First-principles data

## rhombohedral lutetium iridium oxide (Lu6IrO12) [#148]
HISS results
remark: doubtful
mean electron mass: 2.18 electron masses

## rhombohedral silicon carbide [#160]
HISS results
mean electron mass: 0.32 electron masses
observed: SiC (phase not stated): electron mass 0.6 m_e

## tetragonal Li2AgNaBa4Te4F4 [#121]
DFT (LDA) results
mean electron mass: 0.26 electron masses

## NaAgC2 [P4/mmm]
MS2 results
mean electron mass: 0.37 electron masses

## trigonal Al2BP2As [#156]
hybrid DFT (HSE06) results
mean electron mass: 0.34 electron masses

## orthorhombic CaSrSe2S2 [#30]
mBEEF results
mean electron mass: 0.52 electron masses

## rhombohedral magnesium bismuth oxide (MgBiO3) [#148]
HISS+SOC results
mean electron mass: 0.62 electron masses

## zincblende cadmium selenide [#216]
DFT (r2SCAN) results
mean electron mass: 0.09 electron masses
observed: CdSe (F-43m): electron mass 0.119 m_e (film, doped, 10.5 nm, 4.2 K, cyclotron resonance)

## trigonal scandium sesquisulfide [#164], 2D slab, 1 monolayer
rev-vdW-DF2 results
mean electron mass: 0.83 electron masses

## tetragonal Na5BrI4 [#139]
DFT (LDA) results
mean electron mass: 0.27 electron masses

## cubic magnesium cadmium selenide (MgCd3Se4) [#215]
DFT (r2SCAN) results
mean electron mass: 0.14 electron masses

## rhombohedral platinum(IV) sulfide [#166]
HSE06+D3 results
remark: doubtful
mean electron mass: 0.35 electron masses

## hexagonal lutetium scandate [#194]
vdW-DF-cx results
mean electron mass: 0.88 electron masses

## tetragonal yttrium scandium indium nitride (YScInN3) [#129]
hybrid DFT (HSE06) results
mean electron mass: 0.39 electron masses

## monoclinic potassium tetrachloroferrate(III) [#14]
DFT (LDA) results
remark: doubtful
mean electron mass: 5.81 electron masses

## monoclinic zirconium tin platinum selenide (ZrSn2PtSe8) [#5]
r2SCAN+rVV10 results
mean electron mass: 0.70 electron masses

## tetragonal MgHgGePbP4 [#82]
hybrid DFT (HSE06) results
mean electron mass: 0.08 electron masses

## Fr2AgAuCl6 [I4/mmm]
hybrid DFT (HSE06) results
mean electron mass: 0.87 electron masses

## BeCd3Te2Se2 [Cmm2]
r2SCAN-L results
mean electron mass: 0.13 electron masses

## tetragonal MnCu2SiS4 [#121]
DFT (PBEsol) results
mean electron mass: 1.65 electron masses

## triclinic Al2Cu2Se2TeS [#1]
MS0 results
mean electron mass: 0.20 electron masses

## Mg3SnSTe2Se [Cm]
DFT (r2SCAN) results
mean electron mass: 0.33 electron masses

## monoclinic Mo4S5Se2Te [#6], 2D slab, number of layers: 2
r2SCAN+D3(BJ)-ATM+SOC results
mean electron mass: 0.49 electron masses

## rhombohedral zinc germanate [#148]
WC results
mean electron mass: 0.27 electron masses